We ran DFT (PBEsol) on LiRhAl2 (Fm-3m, no. 225) and found that its mean atomic volume is 13.4 Å3/atom. When it is measured, the volume is 13.35 Å³/atom (diffraction). We ran EAM (force field) on Ta2W (Fmmm, no. 69) and found that its mean atomic volume is 17.2 Å3/atom. When AlBN2 (P3m1, no. 156) (-1.2% biaxial strain in the (0001) plane) is calculated with DFT (PBE), the mean atomic volume is 8.2 Å3/atom. We ran TPSS on SrLiSn (P63/mmc, no. 194) and found that its mean atomic volume is 28.6 Å3/atom. We ran SevenNet-0 (machine-learned potential) on PbRuO3 (Pm-3m, no. 221) and found that its mean atomic volume is 12.8 Å3/atom. When MgCoIr3O8 (P63mc, no. 186) is calculated with PBE+U, the mean atomic volume is 11.8 Å3/atom. When Ca2VNi3O8 (P2/c) is calculated with PBE+U, the mean atomic volume is 11.8 Å3/atom. We ran PBE+D3(BJ) on alpha-Bi2SeO5 (+1.5% uniaxial strain along [001]) and found that its mean atomic volume is 16.2 Å3/atom. Measurements on unstrained Bi2SeO5 (Aem2) find a volume of 15.91 Å³/atom (293 K, diffraction). We ran MACE-MPA-0 (machine-learned potential) on Li2AgSb (Cmcm, no. 63) and found that its mean atomic volume is 20.6 Å3/atom. As measured, Li2AgSb (F-43m) has a volume of 17.83 Å³/atom (diffraction). When Ca3YFeO6 (R-3c) is calculated with PBE+U, the mean atomic volume is 13.1 Å3/atom. When α-quartz SiO2 (P3121) is calculated with DFT (PBE), the mean atomic volume is 13.4 Å3/atom. Measurements on it find a volume of 13.03 Å³/atom (diffraction). We ran DFT (PBE) on MnCo (R-3m, no. 166) (+1% uniaxial strain along [11-20]) and found that its mean atomic volume is 10.6 Å3/atom. When bridgmanite (MgSiO3) is calculated with DFT (PBEsol), the mean atomic volume is 8.2 Å3/atom. Experiment gives it a volume of 8.12 Å³/atom (diffraction). When Hf5ZrN6 (P2/m) (+2% biaxial strain in the (001) plane) is calculated with PET-OMat-S (machine-learned potential), the mean atomic volume is 12.0 Å3/atom. We ran DFT (r2SCAN) on Ta4BC (I422, no. 97) and found that its mean atomic volume is 13.2 Å3/atom. When cubic elpasolite Rb2KVF6 (-3.6% uniaxial strain along [111]) is calculated with PET-OMat-S (machine-learned potential), the mean atomic volume is 18.4 Å3/atom. Measurements on unstrained Rb2KVF6 (Fm-3m) find a volume of 17.36 Å³/atom (diffraction).